DFT results

- KGaSnS4 (I-4): PET-MAD-S 1.6 (machine-learned potential) elastic constant C44 9.87 GPa, Poisson's ratio (Hill average) 0.281, longitudinal speed of sound in a polycrystal 3.475 km/s, transverse speed of sound in a polycrystal 1.917 km/s, elastic Debye temperature 208.6 K
- strontium magnesium silicide (SrMgSi) (F-43m): revTPSS volume 28 Å³/atom
- silver gold gallium selenide (AgAuGa2Se4) (P2/m): PBEsol+D3 bulk modulus 16 GPa
- dehydroxylated pyrophyllite (Al2Si4O11) (P-1), +1.5% biaxial strain in the (001) plane: SevenNet-0+D3(BJ) (machine-learned potential) (remark: without LO-TO splitting) highest zone-center phonon 1070 cm-1
- Ti-Bi compound Ti2Bi (I4/mmm), +3% biaxial strain in the (100) plane: r²SCAN lattice constant c 14.70 Å, density 8.120 g/cm³, mean distance to the nearest neighbour 2.917 Å, shortest distance from Bi to its first shell of neighbours 2.917 Å, longest distance from Bi to its first shell of neighbours 3.031 Å, strain normal to the (100) plane -4.276 %
- tantalum titanium antimonide (TaTiSb) (P4/nmm): r²SCAN resistivity times mean free path, ρλ (along c) 27.08 10⁻¹⁶ Ω m²
- NiCoO2 (R-3m): r²SCAN (remark: without LO-TO splitting) highest zone-center phonon 754 cm-1
- barium magnesium oxide (BaMgO2) (P3121): HSE06 calculated band gap 4.8 eV
- yttrium iron gallium carbide (YFe2Ga2C) (P4/mmm), +3% biaxial strain in the (001) plane, other dimensions held: HSE06 calculated band gap 0.0 eV
- BiSbTe3 (C2/m): HISS calculated band gap 0.9 eV
- Cu-Hf-Bi compound CuHf2Bi3 (P-4m2): LDA density of states within about 0.2 eV of the Fermi level 0.622 states/eV per atom
- SrCdCu4O6 (Pmm2): PBEsol lowest optical phonon at the zone centre (negative if imaginary) 55.07 cm⁻¹
- alpha-quartz SiO2, +1% uniaxial strain along [0001]: HSE06 calculated smallest direct gap 8.081 eV [experiment: unstrained SiO2 (P42/mnm): optical gap 8.75 eV (single crystal, 290 K, optical absorption threshold)]
- Al4P3As (P-4m2), +1% biaxial strain in the (001) plane: rSCAN calculated smallest direct gap 1.765 eV
- Cr-Al compound CrAl4 (Im-3m): PBEsol bulk modulus 94 GPa
- Ni-Sn compound Ni3Sn4 (C2/m), at 10 GPa: PBEsol volume 16 Å³/atom [experiment: Ni3Sn4 (C2/m) at ambient pressure: volume 17.86 Å³/atom (diffraction)]
- KMgZnBO3Br2 (R3): PBE0 (remark: without LO-TO splitting) highest zone-center phonon 1283 cm-1
- strontium aluminum carbide (SrAl2C2) (P-3m1): PBEsol volume 14 Å³/atom
- Al3BP3As (Pmm2), -0.75% biaxial strain in the (001) plane: HSE06 calculated band gap 1.4 eV
- NbOCl2Br (C2/m), at 2 GPa: HSE06+D3(BJ) calculated smallest direct gap 3.178 eV
- Cs2ThCl4IBr (Cm): SevenNet-0+D3(BJ) (machine-learned potential) volume 37 Å³/atom
- ruthenium lithium silicide (Ru3LiSi2) (P4/mmm): PET-MAD-S 1.6 (machine-learned potential) bulk modulus 158 GPa
- MgGeSe2 (P-3m1): LDA formation energy -0.7 eV/atom
- KHCl2 (R-3m): mBJ electron effective mass 1.39 m_e
- Ti2Pd2GeSi (R3m), -1.2% biaxial strain in the (0001) plane: r²SCAN static dielectric constant 24
- Ta-V-Ni compound TaVNi6 (Cmmm), +3% uniaxial strain along [100], other dimensions held: PET-OMAD-S (machine-learned potential) lowest optical phonon at the zone centre (negative if imaginary) 109.1 cm⁻¹
- Mg-Pd-Sn compound Mg2Pd3Sn (C2/m): rev-vdW-DF2 calculated band gap 0.0 eV
- Hf2SnPtS8 (C2/m): r²SCAN electron effective mass 0.42 m_e
- Pd-Au-Zn compound Pd2AuZn3 (P4/mmm), at 5 GPa: HISS density of states within about 0.2 eV of the Fermi level 0.190 states/eV per atom
- W-Cu-Ga compound W2CuGa (Pmmm): r²SCAN density 14.35 g/cm³, mean distance to the nearest neighbour 2.635 Å, lattice constant a 2.673 Å, lattice constant b 4.107 Å, lattice constant c 5.280 Å, mean distance from the W site to its 12 nearest neighbours 2.741 Å
- In4NP2As (Pmm2): LDA density of states within about 0.4 eV of the Fermi level 0.047 states/eV per atom
- CoAl (P213): SevenNet-l3i5 (machine-learned potential) volume 12 Å³/atom